## LuIr (P63/mmc), [0001] axis strained uniaxially by +1.2%
r2SCAN results
volume per atom: 21 A^3/atom
measured: unstrained LuIr (Pm-3m): volume 18.50 Å³/atom (diffraction)

## Ti2CoAl (F-43m)
LDA results
remark: without LO-TO splitting
top zone-centre optical mode: 348 cm⁻¹

## InAl4As4Sb (R3m)
LDA results
volume per atom: 25 A^3/atom

## BiCrF6 (R-3)
PBEsol+SOC results
maximum local spin moment: 2.784 Bohr magnetons
magnitude of the largest atomic orbital magnetic moment: 0.056 Bohr magnetons